First-principles data

ordered Sn0.5Si0.5C(11-20) surface (space group No. 156), 8.4 Å thick film
functional: PBE0@PBE
calculated E_g^dir: 1.678 eV

NaAgF2 (space group Pm), O substituting for F (site 5 of 6), 8.33% O
functional: DFT-PBEsol
lattice parameter a: 5.673 angstrom
lattice parameter b: 3.272 angstrom
lattice constant c: 8.628 angstrom
average nearest-neighbor distance at the 6-coordinate dopant site: 2.294 angstrom
ΔV/V (per-atom volumes): -0.487 %

Al3Si (aluminum silicide) (space group No. 194)
functional: TPSS
calculated band gap: 0.00 eV

Hg2ZnTe3 (mercury zinc telluride) (space group No. 44), (010) facet, 13.7 Å thick film
functional: hybrid DFT (HSE06)
ionization energy: 5.45 eV

SnSi4Ge4C (space group Cm)
functional: optB88-vdW
enthalpy of formation: 0.23 eV/atom

HfWN2 (hafnium tungsten nitride) (space group No. 187), (11-20) facet, 4.4 Å thick film
functional: DFT-PBEsol
remark: doubtful: it includes the strain energy of another functional's geometry
surface energy σ: 2.96 J m-2

ferrite (Fe), (111) facet, 6.5 Å thick film
functional: DFT (LDA)
remark: doubtful: it includes the strain energy of another functional's geometry
surface energy σ: 3.70 J m-2
lab value: Fe (δ, Im-3m): mean surface energy 1.91 J/m² (at melting point, in argon, zero creep)

LaCo2Ge2 (space group I4/mmm)
functional: DFT-PBEsol
near-Fermi-level density of states (DOS, window half-width ≈ 0.4 eV): 0.837 states/eV per atom

TiVO4 (titanium vanadium oxide) (space group No. 31), (010) facet, 11.1 Å thick film
functional: DFT (r2SCAN)
largest local spin magnetic moment μ_spin: 1.050 μ_B

Bi1 Sb1 Se1 Te2 (space group No. 160), ultrathin sheet, thickness 1 layer
functional: hybrid DFT (HSE06)
remark: doubtful
ionization energy: 5.24 eV

PbZnSSe (space group P63mc), (10-10) surface, 10.2 Å film
functional: DFT-PBE
E_vac − E_CBM: 3.98 eV

ordered In0.5Ga0.5P(110) surface (space group No. 31), 10.7 Å thick film
functional: PBE+D3(BJ)
E_vac − E_CBM: 3.45 eV

ordered In0.25Ga0.5Al0.25P (space group No. 6)
functional: DFT-PBE
calculated band gap: 1.07 eV

CoNi3Si8 (cobalt nickel silicide) (space group No. 221), Ge_Si, 1-in-16 replacement
functional: DFT-PBE
lattice parameter a: 5.425 angstrom
average nearest-neighbor distance at the 4-coordinate dopant site: 2.387 angstrom
ΔV/V (per-atom volumes): 1.163 %

FeI2 (space group P-3m1), sheet, 2 layers
functional: DFT (LDA)
electron work function: 4.80 eV

MnGeCl6 (space group R3), sheet, 1 layer
functional: rev-vdW-DF2
ionization energy: 6.42 eV

CuPt-type In0.5Ga0.5As, V_In^×, periodic cell with 28 atoms
functional: DFT (r2SCAN)
average nearest-neighbor outward relaxation at the defect site: -0.296 angstrom
largest host-atom relaxation distance: 0.428 angstrom

ordered GeTe0.25Se0.75 (space group No. 160), V_Ge^× (3-fold site), 32-site supercell, all Δμ = 0 relative to the elemental phases
functional: DFT-PBEsol
formation energy: 0.53 eV

Al2 O7 Si2, slab model of the (001) surface, thickness ≈ 9 Å, indices referred to the ordered cell, Ga substituted for the outermost Al
functional: DFT (LDA)
ionization energy: 7.09 eV

rock-salt ScSb (space group No. 225)
functional: PBE+rVV10L
remark: doubtful: it includes the strain energy of another functional's geometry
enthalpy of formation: -0.95 eV/atom
lab value: formation enthalpy -1.161 eV/atom (298 K, direct synthesis calorimetry)

Nb-Mo compound NbMo (space group No. 35), V_Nb^× (site 3 of 3), periodic cell with 24 atoms
functional: DFT-PBEsol
near-Fermi-level density of states (DOS, window half-width ≈ 0.4 eV): 0.801 states/eV per atom

Sc-Cd compound ScCd3 (space group No. 194), Ta_Sc, 1-in-6 replacement
functional: PW91
near-Fermi-level density of states (DOS, window half-width ≈ 0.4 eV): 0.586 states/eV per atom

ScCuTe2 (scandium copper telluride) (space group No. 156)
functional: DFT (r2SCAN)
enthalpy of formation: -0.91 eV/atom

Al1 I1 Mg2 N2 (space group No. 119), V_I^×, periodic cell with 30 atoms
functional: mBJ
remark: doubtful
calculated largest energy gap near the Fermi level: 1.298 eV

ordered Na2Mg0.5Zn0.5SiO4 (space group No. 1)
functional: DFT-PBE
E_mix (ref. Na2MgSiO4 and Na2ZnSiO4, both Pc): -0.156 meV per atom

Bi2Sb4Te5Se (space group P3m1)
functional: PBE+D3(BJ)
enthalpy of formation: -0.16 eV/atom

FeNiB2 (space group P21/m), (010) surface, 7.5 Å film
functional: DFT (r2SCAN)
remark: doubtful: it includes the strain energy of another functional's geometry
surface energy σ: 3.10 J m-2

Cl1 Cs1 F1 Rb1 (space group No. 99)
functional: DFT (LDA)
calculated largest energy gap near the Fermi level: 4.401 eV
calculated energy gap between occupied and unoccupied states: 4.401 eV

Ru-Fe-Pb compound Ru2FePb (space group No. 225), (110) facet, 4.4 Å thick film
functional: DFT-PBEsol
near-Fermi-level density of states (DOS, window half-width ≈ 0.2 eV): 1.480 states/eV per atom
spin polarisation in the vicinity of the Fermi level: 15.15 %
largest local spin magnetic moment μ_spin: 2.458 μ_B

zinc-blende HgSe (space group No. 216)
functional: r2SCANh
calculated band gap: 0.30 eV
lab value: band gap 0.0 eV (zero-gap material)

YAlO3 (yttrium aluminum oxide) (space group No. 167), (11-20) facet, 10.5 Å thick film
functional: HSEsol
ionization energy: 7.64 eV

ZrTiSi4 (space group Amm2), As substituting for Si (site 4 of 4), 1 in 20
functional: DFT (r2SCAN)
near-Fermi-level density of states (DOS, window half-width ≈ 0.4 eV): 0.293 states/eV per atom